Simulation summary

We ran LDA on rocksalt VN (same cell size and shape as TiN) and found that its total magnetic moment per atom is 0.0 Bohr magnetons per atom.

We ran PBEsol on SrF2 (space group Pnma, no. 62) and found that its volume is 15 Å³ per atom. Measurements on SrF2 (Fm-3m) find a volume of 16.26 Å³/atom (diffraction).

We ran GFN1-xTB (tight binding) on WMo3S8 (space group P-6m2, no. 187) (remark: doubtful: it relaxed to a cell whose proportions differ from the given one's by over 8%) and found that its volume is 18 Å³ per atom.

We ran PBEsol on InAlSb2 (space group P-4m2, no. 115) ((001) biaxial strain, ε = +1.5%) and found that its computed Eg (direct) is 0.434 eV.

We ran PET-OMat-S (machine-learned potential) on CrS2 (space group Fd-3m, no. 227) ((001) biaxial strain, ε = +1.5%) and found that its E_strain is 1.429 meV atom⁻¹ and its mean biaxial stress (tension positive) is 0.658 GPa.

We ran r2SCAN on RbOH (space group P21/m, no. 11) ((010) biaxial strain, ε = -0.75%) and found that its me* is 0.43 m_e.

When beta-Ge3N4 ((0001) biaxial strain, ε = -1.5%) is calculated with PET-OMAD-S (machine-learned potential), the E_strain is 7.050 meV atom⁻¹ and the mean biaxial stress (tension positive) is -6.152 GPa.

We ran vdW-DF-cx on shandite Co3Sn2S2 (NSP calculation) and found that its volume is 15 Å³ per atom. In the lab, Co3Sn2S2 (R-3m) shows a volume of 15.54 Å³/atom (diffraction).